NaScSi2O6 in Pbcn by r²SCAN -> volume 11.4 Å³/atom; vs experiment: NaScSi2O6 (C2/c): volume 11.38 Å³/atom (diffraction)
La2Re7 in R-3m by r²SCAN -> volume 18.8 Å³/atom
La2CrVO6 in P21/c by r²SCAN -> volume 11.9 Å³/atom
LaSbSiO6 in P-31c by r²SCAN -> volume 12.6 Å³/atom